Calculated properties

## Ag3Cu2In (P-6m2)
PET-OMat-S (machine-learned potential) results
incompressibility: 85 GPa

## Sc3In2Al2N7 (#166), (0001) biaxial strain, ε = +2%
PET-OMat-S (machine-learned potential) results
strain energy: 12.29 meV atom⁻¹
half-trace of the in-plane stress tensor (compression negative): 8.582 GPa

## K2CdF6 (#225)
r²SCAN results
ρ_calc: 3.586 g/cm^3
mean distance to the closest neighbouring atom: 2.236 Å
unit-cell parameter a: 8.263 Å
⟨d⟩ from the K site to its 12 NNs: 2.922 Å

## Ta10MoW (#12)
GGA-PBEsol results
incompressibility: 220 GPa

## MnV3Se8 (#164)
r2SCAN+rVV10 results
electronic density of states near the Fermi level (within about 0.4 eV): 0.444 states/eV per atom
spin polarization near E_F: 73.05 %
max. Γ phonon freq. (computed cell): 294.1 cm-1
maximum atom-resolved spin moment: 3.369 μB

## LiSr2LaSe4 (P2/m)
HISS results
mean atomic volume: 28.6 Å^3/atom

## CoNiTe2O2 (#99)
LDA+U results
net magnetization: 0.47 μ_B/atom

## In3BP3As (#38)
GGA-PBEsol results
incompressibility: 73 GPa

## hafnium disulfide (HfS2) (#205)
DFT-LDA results
mean atomic volume: 19.6 Å^3/atom

## Ca3IrAl3Si2 (#189)
GGA-PBEsol results
minimum optical phonon frequency ω_min at the Γ point (imaginary modes negative): 114.2 cm-1
basal-plane ρ_e-ph at 300 K: 39.72 uOhm cm
phonon-limited resistivity along the c axis at 300 K: 81.61 uOhm cm
EPC constant λ: 0.568
electronic mean free path ℓ at 300 K: 4.012 nm

## Ag5Al3 (#65)
rVV10 results
calculated band gap E_g: 0.00 eV

## 2H-tungsten diselenide, (0001) biaxial strain, ε = +3%
r2SCAN+rVV10 results
minimum optical phonon frequency ω_min at the Γ point (imaginary modes negative): 21.14 cm-1
direction-averaged lattice contribution to the thermal conductivity at 300 K: 33.03 W/(m·K)
κ_L perpendicular to c at 300 K: 48.35 W/(m·K)
c-axis κ_lat at 300 K: 2.400 W/(m·K)
orientation-averaged phonon thermal conductivity at 300 K for isotopically pure material: 35.13 W/(m·K)
experiment: unstrained WSe2 (P63/mmc): thermal conductivity 40 W/(m K) (in the basal plane, 295 K, time-domain thermoreflectance), thermal conductivity 2 W/(m K) (along c, bulk)

## V2In (#139), (001) biaxial strain, ε = -1%
r2SCAN+SOC results
electronic density of states near the Fermi level (within about 0.2 eV): 0.617 states/eV per atom
average Fermi velocity: 3.897 10⁵ m/s
strain energy: 2.867 meV atom⁻¹
half-trace of the in-plane stress tensor (compression negative): -2.925 GPa

## Ca3AgAl3Sn2 (#189)
HSE results
electronic density of states near the Fermi level (within about 0.2 eV): 0.188 states/eV per atom

## SrMg2Sn2 (#139), -1.2% uniaxial strain parallel to [110]
rev-vdW-DF2 results
mean atomic volume: 27.8 Å^3/atom

## B2 TiRh (#221)
optPBE-vdW results
remark: without LO-TO splitting
highest optical phonon frequency at Γ: 176 cm-1